Computed values

We ran PBE on a Sb atom occupying a Si lattice site ($\mathrm{Sb_{Si}}$) (site 2 of 2) in HfZrSi$_2$O$_8$ (I-4m2) (25% Sb doping) (remark: doubtful) and found that its cell spin magnetic moment is 0.500 μB and its largest local magnetic moment (spin contribution) is 0.109 μB.
We ran r²SCAN+rVV10 on YNiSb (F-43m) and found that its atomic volume is 20.9 A^3/atom. Experiment gives YNiSb (F-43m) a volume of 20.96 Å³/atom (diffraction).
We ran r²SCAN on the (111) antifluorite Ca$_2$Si surface (t$_{film}$ = 8.3 Å) and found that its calculated minimum direct energy gap is 1.136 eV. Experiment gives bulk Ca2Si (Pnma) a band gap of 0.9 eV (298 K, from conductivity slope or optical absorption edge, not stated which).
We ran MACE-MPA-0 (machine-learned potential) on InGaAlAs$_3$ (P3m1) and found that its Hill-averaged shear modulus G$_H$ is 27.18 GPa, its Young's modulus E in the Hill approximation is 70.97 GPa, its c$_{11}$ is 98.79 GPa, its c$_{12}$ is 48.62 GPa, its c$_{13}$ is 31.78 GPa and its c$_{33}$ is 126.0 GPa.